DFT results

According to PET-OMAD-S (machine-learned potential), AlBP2 [R3m] (remark: without LO-TO splitting) has a highest optical phonon frequency at Γ of 697 cm-1.
According to DFT (PBEsol), rock-salt HfC [Fm-3m] (+1% biaxial strain in the (110) plane, other dimensions held) has an avg. NN distance rNN of 2.315 Å, a minimum distance from C to its nearest neighbors of 2.315 Å and a maximum first-shell C–neighbour separation r_max of 2.327 Å.
At the r2SCAN meta-GGA level, galena (PbS) [Fm-3m] (at 3 GPa) shows a cell volume per atom of 25.4 Å³ per atom. When PbS (Fm-3m) at ambient pressure is measured, the volume is 25.86 Å³/atom (120 K, diffraction).
According to DFT (PBEsol), zinc-blende CdS [F-43m] (+1.5% biaxial strain in the (110) plane) has a volumetric mass density of 4.789 g/cm^3, an avg. NN distance rNN of 2.532 Å, a minimum distance from S to its nearest neighbors of 2.532 Å, a maximum first-shell S–neighbour separation r_max of 2.538 Å and a perpendicular strain ε⊥ along the (110) normal of -1.495 %. Experimentally, unstrained CdS (cubic, F-43m) has a density of 4.82 g/cm³.
According to HSE06@PBE, alpha-B (pressurized to 7.5 GPa) has a calculated direct gap Eg,dir of 2.114 eV. When B (amorphous) is measured, the smallest direct gap is 1.38 eV (film, from spectral dependence of imaginary permittivity, optical constants).
According to DFT (PBEsol), LiZnP [F-43m] has a softest optical mode frequency at q = 0 (negative if unstable) of 236.4 cm-1.
At the PET-OMAD-S (machine-learned potential) level, rock-salt CsF [Fm-3m] shows a Hill-averaged shear modulus GH of 11.07 GPa, a Hill Young's modulus EH of 29.07 GPa, an elastic tensor component C11 of 47.89 GPa, an elastic tensor component C12 of 14.83 GPa, an elastic tensor component C44 of 8.42 GPa and a polycrystalline Poisson's ratio ν (Hill average) of 0.313. As measured, it has a shear modulus of 9.61 GPa (NaCl structure, polycrystal, 298 K, Voigt-Reuss-Hill average of single-crystal constants, from single-crystal elastic constants), a Young's modulus of 25.41 GPa (NaCl structure, polycrystal, 298 K, Voigt-Reuss-Hill average of single-crystal constants, from single-crystal elastic constants), a C11 of 44.06 GPa (NaCl structure), a C12 of 13.8 GPa (NaCl structure), a C44 of 7.58 GPa (rocksalt) and a Poisson's ratio of 0.318 (Voigt-Reuss-Hill average of Haussühl's measured elastic constants).
According to r2SCAN meta-GGA, CsKH2F4 [I422, No. 97] has a formation energy per atom of -2.40 eV/atom.
At the PBEsol+D3(BJ) level, SrLi [Pm-3m, No. 221] shows a formation energy per atom of 0.03 eV/atom.
At the SevenNet-l3i5 (machine-learned potential) level, rock salt TiN (-2% uniaxial deformation along [111]) shows a strain energy of 3.922 meV per atom and a uniaxial stress σ (positive in tension) of -6.451 GPa.
At the DFT (PBEsol) level, Mg3ZnF8 [Immm, No. 71] shows an aggregate shear-wave velocity VS of 3.591 km/s and a Debye temperature (elastic) of 535.8 K.
According to PET-OMAD-S (machine-learned potential), YLi5 [P6/mmm, No. 191] has a cell volume per atom of 22.0 Å³ per atom.